When PbTiO3 (P4mm) is measured, the volume is 12.62 Å³/atom (298 K, diffraction).
Q: What does SevenNet-l3i5 (machine-learned potential) give for PbTiO3 [R3m]?
A: The volume is 13 A^3/atom.

Task: estimate the SevenNet-l3i5 (machine-learned potential) result for ScTaO4 [P-4m2].
Answer: volume 11 A^3/atom

Task: estimate the r2SCAN+D3(BJ) result for WAs2 [I4/mmm].
Answer: volume 18 A^3/atom

Task: estimate the DFT-LDA result for 1T-HfSe2 [P-3m1].
Answer: volume 23 A^3/atom